Calculated properties

We ran DFT (r2SCAN) on ScHf2Rh4Zn (10-10) (R-3m, no. 166) (d_slab = 6.4 Å) and found that its mean NN distance is 2.592 Å, its extent of the slab's atomic coordinates along the surface normal is 5.312 Å and its smallest interatomic separation is 2.500 Å.
We ran DFT (PBEsol) on Sb substituting for Si in Ge8SiC (Imm2) (1 in 5) and found that its ΔE_sub is 0.7 eV.
We ran hybrid DFT (HSE06) on a neutral Rh-on-Sb antisite (4-fold site) in Sr2Rh4GeSb3 (P-4m2) (30-atom cell) and found that its DOS near EF (about ±0.4 eV) is 0.487 states/eV per atom.
When Si substituting for C (site 4 of 4) in Ta7NbC8 (P2/m, no. 10) (1 out of 16) is calculated with DFT (PBEsol), the DOS near EF (about ±0.4 eV) is 0.316 states/eV per atom.
When InSn3Bi (100) (P2_1/m, no. 11) (d_slab = 7.7 Å) is calculated with DFT (LDA) (remark: doubtful), the DOS near EF (about ±0.2 eV) is 0.499 states/eV per atom.
We ran GFN1-xTB (tight binding) on B2AsP (Pmc21) and found that its ΔE_mix vs. P63mc BP and P63mc BAs is 10.77 meV/atom.
When Ti3Fe2Ga (110) (P4/mmm, no. 123) (d_slab = 6.2 Å) is calculated with DFT (PBEsol), the specific surface energy is 2.2 J m-2.
When the (100) surface of TiNiCu2 (P4/nmm) (9.2 Å film) is calculated with DFT (r2SCAN), the work function is 4.1 eV.
We ran r²SCAN+D3(BJ) on the (010) surface of Al2Si2O7 (C2/m) (8.1 Å film) and found that its EA is 2.6 eV.
When a neutral missing N atom (next to 2 Ga and 2 In) in InGa4N5 (Imm2, no. 44) (30-atom cell, chemical potentials of the pure elements) is calculated with hybrid DFT (HSE06) (remark: doubtful: it includes the strain energy of another functional's geometry), the formation enthalpy is 2.6 eV.
We ran hybrid DFT (HSE06) on neutral Pt on the Rh site in La3Rh2PtSn3 (P31m, no. 157) (periodic cell with 27 atoms) and found that its DOS near EF (about ±0.4 eV) is 0.376 states/eV per atom.
We ran DFT (r2SCAN) on a neutral Cs interstitial in Cs2NaMnH6 (P-3m1, no. 164) (periodic cell with 60 atoms) and found that its computed largest spacing between adjacent energy levels near the Fermi level is 1.022 eV and its computed HOMO-LUMO energy gap ΔEHL is 0.000 eV.
When neutral Pt on the Rh site (site 1 of 2) in RuRh2Pt (I-4m2, no. 119) (periodic cell with 32 atoms) is calculated with r²SCAN+SOC, the DOS near EF (about ±0.4 eV) is 1.175 states/eV per atom.
When Ta5Nb4Pt (P4/mmm, no. 123) is calculated with hybrid DFT (HSE06), the computed bandgap is 0.0 eV.
We ran r²SCAN+rVV10 on P substituting for N (site 2 of 3) in In2Ga3N5 (I-4m2) (1 in 25) and found that its computed largest spacing between adjacent energy levels near the Fermi level is 0.690 eV and its computed HOMO-LUMO energy gap ΔEHL is 0.690 eV. Measurements on In2Ga3N5 (alloy, P63mc) find a band gap of 2.05 eV (film, optical transmission).
When the (101) surface of CaPt2GaSn (P4/nmm) (7.9 Å film) is calculated with hybrid DFT (HSE06) (remark: doubtful: it includes the strain energy of another functional's geometry), the specific surface energy is 0.9 J m-2.